Simulation summary

Crystal; Space group; Case; Method; Remark; Result; experiment
Cs2KCuF6; Fm-3m; -; r2SCAN meta-GGA; -; net spin moment 0.20 μB per atom; -
CrB-type NbB; Cmcm; +1.6% biaxial strain in the (001) plane, other dimensions held; HSE06 hybrid DFT; -; computed electronic band gap 0.00 eV; unstrained NbB (Cmcm): band gap = 0 eV (a metal, no gap)
BaAg2SiS3Se; P1; -; HSE06 hybrid DFT; doubtful; computed direct band gap 2.481 eV; -
TaNb3; P2/m; -; r2SCAN meta-GGA; -; "dimensionless electron–phonon coupling λel-ph 1.366; average distance an electron travels between collisions at room temperature 2.318 nm"; -
BaMgCu2P2; P-3m1; -1% biaxial strain in the (11-20) plane; r2SCAN meta-GGA; -; cell volume per atom 18.5 Å³ per atom; -
BaSn2O3; C2/c; +0.75% shear strain between [001] and [010]; DFT (PBEsol); -; low-frequency dielectric constant 18.3; -
WRuIr2; Amm2; -; DFT (PBEsol); without LO-TO splitting; ω_max(Γ) 242 1/cm; -
CsAu3Te2; P-3m1; -; MS2; -; directionally averaged hole effective mass (harmonic mean) 0.922 mₑ; -